Task: estimate the SevenNet-l3i5 (machine-learned potential) result for Sc3Hf2TaIr6 (Cmmm).
Answer: shear modulus (Hill average) 31.37 GPa, Young's modulus (Hill average) 88.51 GPa, Poisson's ratio (Hill average) 0.411, longitudinal speed of sound in a polycrystal 3.768 km/s, transverse speed of sound in a polycrystal 1.466 km/s and elastic Debye temperature 191.2 K

Q: What does LDA give for Al₂In₂STe₃ (P3m1) ((0001) plane strained biaxially by +2%, remaining dimensions unchanged)?
A: The mean electron effective mass is 0.17 m_e.

Task: estimate the PBEsol result for CuCoTi (Cmcm).
Answer: density of states within about 0.2 eV of the Fermi level 0.429 states/eV per atom

Task: estimate the r2SCANh result for cubic double perovskite strontium aluminum niobate.
Answer: calculated band gap 4.38 eV

Task: estimate the PBEsol+SOC result for BaMn2PSb (I4mm) (spins alternating (110) planes) (remark: doubtful: the average over energy may be far from the value at the Fermi level itself, and can even change the other way).
Answer: density of states within about 0.4 eV of the Fermi level 0.833 states/eV per atom

Q: What does PBEsol give for Sc3PtCu2 (P4/mmm)?
A: The volume is 16.8 Å³/atom.

Task: estimate the r2SCAN result for PdPtSi (F4̄3m) (remark: doubtful).
Answer: density of states within about 0.2 eV of the Fermi level 0.449 states/eV per atom, mean Fermi velocity 6.639 10⁵ m/s and energy relative to the Pnma structure 25.87 meV/atom

Task: estimate the rVV10 result for C₆H₈N₁₀O₁₀ (P1̄) (remark: doubtful: the cell isn't fully relaxed).
Answer: volume 10.0 Å³/atom
In experiments on it, the volume is 10.11 Å³/atom (173 K, diffraction).

Task: estimate the MS-PBEl result for InLi₂Ce (P4/mmm) (67% unlike-species pairs, P4/mmm ordering) (remark: doubtful: it includes the strain energy of another functional's geometry).
Answer: energy relative to the Fm-3m order 202.8 meV/atom

Q: What does PBEsol give for Mg₂Pb₃Se₅ (R3̄m) (using the Pb₃Cd₂Se₅ cell parameters)?
A: The hole mass (harmonic mean over directions) is 0.161 m_e.

Q: What does HSE06 give for Zr₂LaAg₃ (P4/mmm) (remark: doubtful: it includes the strain energy of another functional's geometry)?
A: The formation energy is 0.00 eV/atom.

Task: estimate the rev-vdW-DF2 result for VTiZr₂S₈ (P3̄m1) (under 4 GPa).
Answer: calculated band gap 0.00 eV

Q: What does r2SCAN give for HfNi2Ru4Zn (Amm2) (-0.75% biaxial strain in the (001) plane)?
A: The volume is 13.6 Å³/atom.

Task: estimate the PBEsol result for CaCu₂SiTe₄ (I4̄2m) (remark: without LO-TO splitting).
Answer: highest zone-center phonon frequency 355 cm-1

Task: estimate the PET-MAD-S 1.6 (machine-learned potential) result for CrV3P4 (Pm) (-1% biaxial strain in the (001) plane).
Answer: energy relative to the unstrained cell 2.460 meV/atom and mean in-plane stress, positive in tension -3.108 GPa

Q: What does HSE06 give for InLa₂O₂ (I4/mmm) (biaxial ε∥ = -1.6%, (001) plane)?
A: The density of states within about 0.2 eV of the Fermi level is 0.469 states/eV per atom, the energy relative to the unstrained cell is 4.391 meV/atom and the mean in-plane stress, positive in tension is -1.920 GPa.

Q: What does mBEEF give for D019 MoCo3 (P63/mmc) (+1% biaxial strain in the (0001) plane)?
A: The net magnetic moment is 0.40 μB/atom.

Task: estimate the HSEsol result for C₁₀Br₂₂ (P1̄).
Answer: calculated band gap 0.00 eV

Q: What does r2SCAN give for Ba₃GeO (Pm3̄m)?
A: The shear modulus (Hill average) is 27.72 GPa, the Young's modulus (Hill average) is 68.17 GPa, the elastic constant C11 is 82.81 GPa, the elastic constant C12 is 21.64 GPa, the elastic constant C44 is 25.96 GPa and the Poisson's ratio (Hill average) is 0.230.

Q: What does HSE06 give for ScAgV2O7 (C2) (-2.4% uniaxial strain along [100])?
A: The longest distance from Ag to its first shell of neighbours is 2.389 Å and the mean transverse strain is 0.922 %.

Task: estimate the LDA result for delafossite CuYO₂ (R3̄m).
Answer: calculated smallest direct gap 2.691 eV

Task: estimate the rev-vdW-DF2 result for zinc carbodiimide (R3̄m) (uniaxial strain ε = +1% along [11̄00]).
Answer: energy relative to the unstrained cell 0.363 meV/atom and uniaxial stress, positive in tension 1.165 GPa

Task: estimate the HSE06 result for Pt₂SnZrSe₈ (P1) (remark: doubtful: it includes the strain energy of another functional's geometry).
Answer: energy relative to the P2/m order -19.20 meV/atom

Task: estimate the rev-vdW-DF2 result for low cristobalite (silicon(IV) oxide).
Answer: volume 13.5 Å³/atom
Experimentally, SiO2 (P41212) has a volume of 14.35 Å³/atom (diffraction).

Q: What does GLLB-SC give for elpasolite YNaCs₂Br₆?
A: The mean electron effective mass is 1.15 m_e.

Q: What does SevenNet-l3i5 (machine-learned potential) give for Ti2Co3Al (R-3m)?
A: The lowest optical phonon at the zone centre (negative if imaginary) is 49.63 cm⁻¹.

Task: estimate the HSE06@PBE result for Zn₂CaO₃ (P3m1) (under 3 GPa).
Answer: calculated smallest direct gap 3.039 eV

Task: estimate the LDA result for OsBe₄Ge (F4̄3m).
Answer: volume 9.3 Å³/atom

Task: estimate the MACE-MPA-0 (machine-learned potential) result for Fe2PtNi3 (R-3m).
Answer: volume 12.1 Å³/atom

Q: What does PBEsol give for Al₄Li₃RbH₄ (Pm) (remark: doubtful: the gap is so narrow that the bands may be crossed or inverted)?
A: The calculated band gap is 0.12 eV.

Q: What does r2SCAN give for In3Ga5As8 (R3m)?
A: The lattice constant a is 4.124 Å, the lattice constant c is 81.11 Å, the density is 5.389 g/cm³, the mean distance to the nearest neighbour is 2.492 Å, the shortest distance from Ga to its first shell of neighbours is 2.445 Å and the longest distance from Ga to its first shell of neighbours is 2.505 Å.

Task: estimate the r2SCAN result for cadmium metavanadate (P3̄1m).
Answer: hole mass (harmonic mean over directions) 0.910 m_e